HgRh2Ag4Si (R3m)
functional: optB88-vdW
average volume per atom: 16.6 Å³ per atom

CaGe2 (I4/mmm)
functional: PET-OMat-S (machine-learned potential)
average volume per atom: 22.6 Å³ per atom

Ga4PN3 (P-43m)
functional: DFT-r2SCAN
average volume per atom: 13.4 Å³ per atom

MgCu2SiO4 (P-3m1), at 9 GPa
functional: DFT-PBE
average volume per atom: 10.3 Å³ per atom

InGa2SbBi2 (P3m1), +0.75% biaxial strain in the (0001) plane
functional: r2SCAN+D3(BJ)
average volume per atom: 33.0 Å³ per atom

gallium antimonide (GaSb)
functional: MACE-MPA-0 (machine-learned potential)
average volume per atom: 29.8 Å³ per atom

B2 YAu (Pm-3m)
functional: PET-MAD-S 1.6 (machine-learned potential)
average volume per atom: 23.3 Å³ per atom
experimental value: volume = 22.54 Å³/atom (diffraction)

GaB2As3 (P3m1)
functional: PET-MAD-S 1.6 (machine-learned potential)
average volume per atom: 16.4 Å³ per atom

galena (PbS) (Fm-3m)
functional: DFT-PBEsol
average volume per atom: 25.8 Å³ per atom
experimental value: volume = 25.86 Å³/atom (120 K, diffraction)

H2SeO4 (P2_12_12_1), -0.5% uniaxial strain along [010]
functional: r2SCAN+D3(BJ)
average volume per atom: 10.8 Å³ per atom
experimental value: unstrained H2SeO4 (P212121): volume = 11.54 Å³/atom (diffraction)

ordered Al0.875Ga0.125N (P3m1)
functional: PET-OMAD-S (machine-learned potential)
average volume per atom: 10.6 Å³ per atom

double perovskite ReMn2FeO6
functional: PBE+U
average volume per atom: 11.2 Å³ per atom

rhombohedral germanium telluride
functional: DFT-PBEsol
average volume per atom: 26.1 Å³ per atom
experimental value: GeTe (Fm-3m): volume = 27.27 Å³/atom (diffraction)

PbK4I6 (Pbam)
functional: DFT (LDA)
average volume per atom: 37.6 Å³ per atom

ordered In0.75Ga0.25Bi (Pmm2), +2.4% biaxial strain in the (100) plane
functional: DFT-PBEsol
average volume per atom: 28.8 Å³ per atom

magnesium silicon arsenide (MgSiAs2) (Pna2_1)
functional: DFT-PBE
average volume per atom: 24.5 Å³ per atom

MoHfK2S6 (P4/mmm), at 6 GPa
functional: DFT (LDA)
average volume per atom: 20.7 Å³ per atom

TiZrSr2O6 (P4/mmm), at 6 GPa
functional: rigid-ion Morse (force field)
average volume per atom: 12.8 Å³ per atom

HfWSiPd (Pmmm), at 5 GPa
functional: DFT-PBE
average volume per atom: 15.7 Å³ per atom

Ni5Gd (P6/mmm)
functional: SevenNet-l3i5 (machine-learned potential)
average volume per atom: 13.6 Å³ per atom
experimental value: volume = 13.76 Å³/atom (diffraction)

cubic barium stannate (Pm-3m)
functional: DFT-r2SCAN
average volume per atom: 14.1 Å³ per atom
experimental value: volume = 13.87 Å³/atom (diffraction)

BiLi4Ag2Sb (P4/nmm), -1% uniaxial strain along [100]
functional: PET-OMat-S (machine-learned potential)
average volume per atom: 18.8 Å³ per atom

AlNi2AsO6 (Cmcm)
functional: PBE+U
average volume per atom: 13.0 Å³ per atom

FeV2Tm12Mg2 (I4/mmm)
functional: DFT-PBE
average volume per atom: 26.5 Å³ per atom

molybdenum (Mo)
functional: DFT-PBEsol
average volume per atom: 15.3 Å³ per atom
experimental value: volume = 15.59 Å³/atom (diffraction)

Sn2GeC2 (Imm2)
functional: DFT-PBEsol
remark: doubtful: the cells may differ in a second way, such as a distortion that only some of them made, so their differences needn't come from the stated change
average volume per atom: 18.0 Å³ per atom

CoMnF4 (Cmmm)
functional: DFT-PBEsol
average volume per atom: 12.0 Å³ per atom

TaNb2VO10 (Amm2)
functional: PET-OMat-S (machine-learned potential)
average volume per atom: 17.0 Å³ per atom

LuYO3 (P3m1), -1.5% biaxial strain in the (0001) plane
functional: CHGNet 0.3.0 (machine-learned potential)
average volume per atom: 13.1 Å³ per atom

TaHfSi2 (P4/mmm)
functional: DFT-r2SCAN
average volume per atom: 17.9 Å³ per atom

GaBP2 (P-4m2), at 15 GPa
functional: DFT-PBE
average volume per atom: 14.5 Å³ per atom

B20 SnRh, +0.5% uniaxial strain along [110]
functional: DFT (LDA)
average volume per atom: 16.6 Å³ per atom
experimental value: unstrained SnRh (P213): volume = 16.92 Å³/atom (diffraction)